Ta6V2Pt (Immm) by hybrid DFT (HSE06) → E_f -0.24 eV/atom
WPtNi2Al4 (R3m) by r²SCAN+rVV10 → DOS near EF (about ±0.2 eV) 0.515 states/eV per atom
VNiSi3 (Cmmm) by r²SCAN+rVV10 → total magnetic moment per atom 0.37 μB per atom
Ge3Se (Cmcm) by DFT-PBEsol → DOS near EF (about ±0.2 eV) 0.428 states/eV per atom, isotropic shear modulus μ (Hill approximation) 24.91 GPa, Young's modulus (Voigt–Reuss–Hill average) 65.91 GPa, Voigt-Reuss-Hill Poisson ratio ν_VRH 0.323, polycrystalline longitudinal sound velocity 3.920 km s⁻¹, vt (polycrystal) 2.005 km s⁻¹
IrCo5Ni4 (P3m1) by MACE-MPA-0 (machine-learned potential) → E_f 0.05 eV/atom
BaTiS3 (barium titanium sulfide) (P3m1) by DFT-PBEsol (remark: without LO-TO splitting) → highest phonon wavenumber at q = 0 (without LO–TO splitting) 406 1/cm; vs measured: BaTiS3 (hexagonal room-temperature phase, P63cm): highest zone-centre phonon = 385 cm⁻¹ (300 K, polarized Raman)
Ni5CuSi4 (P4/mmm) by MACE-MPA-0 (machine-learned potential) (remark: without LO-TO splitting) → highest phonon wavenumber at q = 0 (without LO–TO splitting) 340 1/cm
Zn4TeSSe2 (Cm) by Stillinger-Weber (force field) → isotropic shear modulus μ (Hill approximation) 33.73 GPa, Young's modulus (Voigt–Reuss–Hill average) 88.58 GPa, max. Γ phonon freq. (computed cell) 420.6 1/cm, energy relative to the Pm ordering with 62% unlike pairs -8.304 meV per atom, Voigt-Reuss-Hill Poisson ratio ν_VRH 0.313, polycrystalline longitudinal sound velocity 4.931 km s⁻¹